Calculated properties

Crystal  Symmetry  Case  Method  Result  lab value
orthorhombic Na$_{2}$SnMn$_{3}$O$_{8}$  Cmc2$_{1}$, no. 36  -  PBE+U  net magnetic moment μ 0.79 μB per atom  -
hexagonal FeB$_{2}$ (iron diboride)  P6/mmm, no. 191  -  GGA-PBEsol  cell volume per atom 7.1 Å³ per atom  volume 8.12 Å³/atom (diffraction)
Sc2GaAl  Cmmm  +2.4% biaxial strain in the (100) plane  optB86b-vdW  calculated bandgap 0.00 eV  -
orthorhombic SrZnF$_{4}$  Cmc2$_{1}$, no. 36  -  GGA-PBEsol  bulk modulus 71 GPa  -
orthorhombic Ti$_{2}$CoNi$_{3}$Si$_{6}$  Amm2, no. 38  +3% axial strain in the [001] direction  RPBE  density of states within about 0.4 eV of the Fermi energy 0.328 states/eV per atom  -
orthorhombic NbV$_{3}$Si$_{4}$  Pmmm, no. 47  -  r²SCAN  cell volume per atom 13.5 Å³ per atom  -
orthorhombic MgGa$_{2}$As$_{2}$  Cmmm, no. 65  -  r²SCAN  cell volume per atom 20.5 Å³ per atom  -
rhombohedral InGaScAlO$_{6}$  R3, no. 146  -0.5% axial strain in the [0001] direction  GGA-PBEsol  ΔE vs. the undeformed cell 0.163 meV/atom; stress along the uniaxial loading direction (positive for tension) -1.160 GPa  -